{"formula": "Ba2HfO4", "sg": "I4/mmm", "xc": "an estimate of Ce³⁺'s light (r2SCAN+U ΔSCF and a learned potential's force constants, scaled to measurement)", "est. Ce(III) 5d-to-4f transition energy in emission [eV]": 3.14}
{"formula": "Nb15CdB16", "sg": "Cmm2", "xc": "r2SCAN", "formation energy per atom [eV atom⁻¹]": -0.72}
{"formula": "O4Sc2Zn", "sg": "Fd-3m", "xc": "HSE06", "computed lowest direct bandgap [eV]": 4.89}
{"formula": "Pd3S(112) surface", "sg": "Cmcm", "xc": "r2SCAN", "electron work function [eV]": 5.16}
{"formula": "Sr5V3O13", "sg": "P63/m", "xc": "HSE06", "computed lowest direct bandgap [eV]": 3.49, "bandgap calculated with spin–orbit coupling (SOC) [eV]": 3.48}
{"formula": "CuMg3Rh2", "sg": "Cmmm", "xc": "r2SCAN+rVV10", "formation energy per atom [eV atom⁻¹]": -0.38}
{"formula": "Ga7Gd24O48Y", "sg": "Cm", "xc": "r2SCAN", "atomic volume [Å^3/atom]": 14.0}
{"formula": "Ba4O9Ta2", "sg": "P63/m", "experimental value": "volume 17.83 Å³/atom (diffraction)", "xc": "r2SCAN+rVV10", "atomic volume [Å^3/atom]": 17.5}
{"formula": "Sr2MgN2", "sg": "I4/mmm", "xc": "HSE06", "computed lowest direct bandgap [eV]": 0.31, "bandgap calculated with spin–orbit coupling (SOC) [eV]": 0.28}
{"formula": "Sn3S4", "sg": "C2/m", "xc": "G0W0@r2SCAN (with r2SCAN's spin-orbit coupling added)", "computed direct QP gap (G₀W₀+SOC) [eV]": 0.80, "computed energy of the minimum direct gap above Eg in G₀W₀ with SO coupling [eV]": 0.00}
{"formula": "Mo2S3 (molybdenum(III) sulfide)", "sg": "P21/m", "experimental value": "formation enthalpy -407.1 kJ/mol", "xc": "r2SCAN+rVV10", "formation energy per atom [eV atom⁻¹]": -0.84}
{"formula": "antiperovskite BiCa3N", "sg": "Pm-3m", "case": "neutral nitrogen-site vacancy", "xc": "r2SCAN", "vacancy-induced change in total magnetic moment [μB]": 0.00}
{"formula": "CoNi2Ti", "sg": "Amm2", "xc": "r2SCAN", "computed band gap Eg [eV]": 0.00}
{"formula": "Sm16OsZn7Sb32", "sg": "I-42m", "xc": "r2SCAN+rVV10", "formation energy per atom [eV atom⁻¹]": -0.83}
{"formula": "Ga2GeTe", "sg": "I-42d", "xc": "DD-RSH-CAM with spin-orbit coupling", "computed band gap Eg [eV]": 0.90}
{"formula": "ordered Mg0.5Cd0.5O", "sg": "P3m1", "xc": "r2SCAN", "atomic volume [Å^3/atom]": 14.0}
{"formula": "Lu2O5Zr", "sg": "Cmcm", "xc": "derived from HSE06, and from the study of doping limits (r2SCAN, against HSE06's band edges)", "energy difference between the n-type and p-type doping limits [eV]": 2.87}
{"formula": "Ba2NiIr", "sg": "Amm2", "xc": "LDA", "shear modulus G [GPa]": 14, "E [GPa]": 38}
{"formula": "Ti15PtSi16", "sg": "Cm", "xc": "r2SCAN", "atomic volume [Å^3/atom]": 14.7}
{"formula": "zinc-blende beryllium selenide", "sg": "F-43m", "experimental value": "smallest direct gap 5.5 eV (zincblende, direct gap at zone centre)", "xc": "HSE06", "computed lowest direct bandgap [eV]": 5.34}
{"formula": "Ag4CaY3", "sg": "P4/mmm", "xc": "r2SCAN", "D_calc [g/cc]": 6.38, "energy relative to competing phases [meV atom⁻¹]": 11, "cohesion energy [eV atom⁻¹]": 3.55, "total DOS at the Fermi energy [per eV per atom]": 0.64}
{"formula": "LiPbI3 (lithium lead triiodide)", "sg": "P21/m", "case": "(10-1) slab", "xc": "r2SCAN+rVV10", "surface energy per unit area [J/m²]": 0.16}
{"formula": "AlCuNi(001) surface", "sg": "Cmcm", "case": "spin-restricted", "xc": "RPBE", "electron work function [eV]": 4.57}
{"formula": "La2NiSn4", "sg": "Amm2", "xc": "r2SCAN", "atomic volume [Å^3/atom]": 26.4}
{"formula": "Zn2Si2As3P", "sg": "C2", "xc": "r2SCAN+rVV10", "shear modulus G [GPa]": 51, "E [GPa]": 128}
{"formula": "PbTe2", "sg": "I4/mcm", "case": "face: (0 0 1)", "xc": "r2SCAN", "area-weighted mean surface energy from the Wulff construction [J/m²]": 0.19, "relative area of the most exposed facet family in the Wulff construction [%]": 68, "flatness of the crystal's equilibrium form": 1.24, "elongation ratio of the Wulff shape": 1, "ECS sphericity": 0.92, "formation energy of a 5 nm nanoparticle [eV atom⁻¹]": -0.224}
{"formula": "Cl3RbSr", "sg": "R-3", "xc": "HSE06", "computed lowest direct bandgap [eV]": 6.57, "bandgap calculated with spin–orbit coupling (SOC) [eV]": 6.54, "D_calc [g/cc]": 2.52, "energy relative to competing phases [meV atom⁻¹]": 9}
{"formula": "CaCrLaO6V", "sg": "Pc", "xc": "r2SCAN", "E_f(V_O) at the surface [eV]": 3.82}
{"formula": "CuHgInTe3", "sg": "I-42d", "xc": "the study of doping limits (r2SCAN, against HSE06's band edges)", "Fermi-level limit for hole doping, measured upward from the top of the valence band [eV]": 0.03, "n-type dopability limit below the conduction-band minimum (CBM) [eV]": 0.01}
{"formula": "Ga2LaRh2", "sg": "P4/nmm", "case": "face: (0 0 1)", "xc": "PBEsol", "area-weighted mean surface energy from the Wulff construction [J/m²]": 1.39, "relative area of the most exposed facet family in the Wulff construction [%]": 43, "flatness of the crystal's equilibrium form": 1, "elongation ratio of the Wulff shape": 1, "ECS sphericity": 0.96, "formation energy of a 5 nm nanoparticle [eV atom⁻¹]": -0.603}
{"formula": "CaAl2O4", "sg": "P21", "xc": "r2SCAN+rVV10", "net magnetic moment μ [μB per atom]": 0.00}
{"formula": "Ca4N4Ti", "sg": "P-1", "xc": "r2SCANh", "net magnetic moment μ [μB per atom]": 0.00}